formula  symmetry  system  experiment  functional  remark  result
Al2Co5Mn  I4/mmm  -  -  r²SCAN  -  ρ_calc 7.27 g/cm³; energy above the lowest-energy combination of other phases 39 meV per atom; E_coh per atom 4.55 eV atom⁻¹; density of states at the Fermi level 0.24 per eV per atom
Na2MnO2  C2/c  -  -  r²SCAN  -  average volume per atom 13.1 Å³ per atom
Al2Cu2Se3S  C2  Ge atom occupying a S lattice site  -  the study of a defect (r2SCAN, against HSE06's band edges)  -  ΔHf of the defect at EF = E_VBM + Eg/2 in its most favorable growth limit 2.34 eV
PbPd4Sb3(013) surface  Imm2  -  -  r²SCAN  -  surface energy per unit area 0.78 J/m^2
In2MgNd3(11-20) surface  P-3m1  -  -  r²SCAN  on (11−20), next to In, Mg and Nd  EFS(H2 dissociation, adjacent fragments, r²SCAN) -1.53 eV
tetrataenite (NiFe)  -  (101) surface plane, slab: large  -  RPBE  -  H adsorption energy (RPBE) -0.48 eV; S adsorption energy (RPBE) -1.766 eV; hydrogen adsorption energy minus sulfur adsorption energy calculated with the RPBE functional 1.28 eV
orthorhombic PdS2  Pbca  -  band gap = 0.7 eV  r²SCAN  -  computed band gap 0.37 eV
AgYSe2(101) surface  P212121  -  -  r²SCAN  perhaps lowered by a distortion  surface energy per unit area 0.54 J/m^2